DFT results

CaAuP in I-4m2 | PET-OMat-S (machine-learned potential) | elastic stiffness constant C44: 23.76 GPa | isotropic Poisson ratio (VRH): 0.334 | vL (polycrystal): 3.820 km/s | transverse sound velocity vt of the polycrystalline aggregate: 1.906 km/s | ΘD (elastic): 228.4 K
C54 TiGe2 in Fddd, orthorhombic | r2SCAN meta-GGA | cell volume per atom: 15.8 Å^3/atom [experimental value: volume 15.97 Å³/atom (diffraction)]
Mo3W2V2 in C2/m, monoclinic, biaxially strained by -1.5% in the (001) plane | DFT (PBEsol) | total energy per atom referenced to zero strain: 10.29 meV/atom | mean biaxial stress (tension positive): -7.483 GPa
ZnAl2Fe9 in P-3m1, trigonal | DFT (PBEsol) | lowest optical phonon frequency at Γ (imaginary shown as negative): 128.7 cm^-1
AgCu3Al6 in P3m1 | WC | N(E) within ~0.2 eV of EF: 0.265 states/eV per atom
CuK3S2 in I41/amd, tetragonal | DFT (PBEsol) | calculated Eg (direct): 2.132 eV
1T-TaS2, uniaxial strain ε = -2% along [11-20] | r²SCAN+D3(BJ) | N(E) within ~0.2 eV of EF: 0.475 states/eV per atom | average band velocity magnitude at EF: 5.576 10⁵ m/s | total energy per atom referenced to zero strain: 4.131 meV/atom | σ (uniaxial, tension positive): -3.490 GPa
Mo3Co2NiSi3 in P3m1, -1% uniaxial strain along [1-100] | r²SCAN+rVV10 | cell volume per atom: 14.0 Å^3/atom
BaGe2O5 in C2/m, monoclinic | PET-OMat-S (machine-learned potential) | K0: 102 GPa
Y3N2 in R-3m, rhombohedral | vdW-DF3-opt1 | cell volume per atom: 18.1 Å^3/atom
Pt7Fe2 in Fmmm, orthorhombic | PET-OMat-S (machine-learned potential) | formation enthalpy: -0.20 eV atom⁻¹
monoclinic Ag2CO3, uniaxial strain ε = +1.5% along [100] | r2SCAN meta-GGA | calculated Eg (direct): 1.526 eV
Ba2TiSnS6 in P4mm | SevenNet-0 (machine-learned potential) (remark: doubtful: it relaxed to a cell whose proportions differ from the given one's by over 8%; without LO-TO splitting) | highest Γ-point phonon frequency: 430 cm^-1
CdPb4S4Te in I4/m, tetragonal, uniaxial strain ε = +0.5% along [100] | HSE06 hybrid DFT | calculated E_gap: 1.25 eV
ordered Mg0.375Hg0.625S in R3m, rhombohedral, external pressure of 2 GPa | HSE06 hybrid DFT | cell volume per atom: 24.0 Å^3/atom
Co3Al3Ti2 in R-3m, rhombohedral, constrained to the Ti2Al3Pt3 lattice | r2SCAN meta-GGA | mean nearest-neighbour distance: 2.561 Å | avg. NN distance at the Co site (12 neighbors): 2.705 Å
AuLiF2 in R-3m, rhombohedral | DFT (PBEsol) | electron effective mass: 1.07 mₑ
LiK2Rb3Sb2 in R-3m, rhombohedral | DFT (PBEsol) (remark: doubtful) | reciprocal of the direction-averaged inverse hole effective mass: 1.335 mₑ
GaAgO2 in Pna21, orthorhombic, biaxially strained by -0.5% in the (100) plane | DFT (PBEsol) (remark: doubtful: the gap is so narrow that the bands may be inverted) | electron effective mass: 0.23 mₑ
B8 BaO, external pressure of 12 GPa | DD-PBE0 | calculated E_gap: 4.08 eV [experimental value: BaO (cubic, Fm-3m) at ambient pressure: band gap 3.8 eV (300 K)]
In2La2Ge2O in I4/mmm, tetragonal | SevenNet-0 (machine-learned potential) | cell volume per atom: 24.4 Å^3/atom
OsBaF6 in R-3m, rhombohedral | SevenNet-l3i5 (machine-learned potential) | elastic stiffness constant C44: 13.45 GPa | isotropic Poisson ratio (VRH): 0.354 | vL (polycrystal): 3.340 km/s | transverse sound velocity vt of the polycrystalline aggregate: 1.590 km/s | ΘD (elastic): 212.7 K
Ti2TaPb3O9 in P-3m1, trigonal | PBEsol+U | N(E) within ~0.4 eV of EF: 0.283 states/eV per atom
Ni7Nb2 in C2/m, monoclinic | MACE-MPA-0 (machine-learned potential) | Hill shear modulus: 87.82 GPa | modulus of elasticity (Hill average): 233.5 GPa | isotropic Poisson ratio (VRH): 0.329 | vL (polycrystal): 6.223 km/s | transverse sound velocity vt of the polycrystalline aggregate: 3.139 km/s | ΘD (elastic): 453.3 K
Sc2CaSiO6 in Cc, monoclinic | r2SCAN meta-GGA | electron effective mass: 2.93 mₑ
Pd12V2TiHf in I4/mmm, tetragonal | r2SCAN meta-GGA | N(E) within ~0.4 eV of EF: 0.479 states/eV per atom | largest local magnetic moment (spin contribution): 1.706 Bohr magnetons
AgAuTi2 in Pmma, orthorhombic, constrained to the Zr2AuAg lattice | r2SCAN meta-GGA | N(E) within ~0.2 eV of EF: 0.684 states/eV per atom
Bi2GaZr3Hf3 in P-62m, hexagonal, biaxially strained by +4.5% in the (11-20) plane | DFT-LDA | N(E) within ~0.2 eV of EF: 0.357 states/eV per atom
BaCdAsF in P4/nmm, on the lattice of BaCdSbF | HSE06@PBE | calculated E_gap: 1.40 eV
SeTe in C2/m | DFT-LDA | N(E) within ~0.2 eV of EF: 0.335 states/eV per atom
IrCaSr2O6 in P21/c, monoclinic | HSE06 hybrid DFT (remark: not the ground state) | magnetic moment: 0.30 μB per atom
Hf3CrSc3N8 in R-3m, rhombohedral | MACE-MPA-0 (machine-learned potential) | Hill shear modulus: 137.0 GPa | modulus of elasticity (Hill average): 335.8 GPa | elastic stiffness constant C11: 393.0 GPa | elastic stiffness constant C12: 107.7 GPa | elastic stiffness constant C13: 116.8 GPa | elastic stiffness constant C33: 369.1 GPa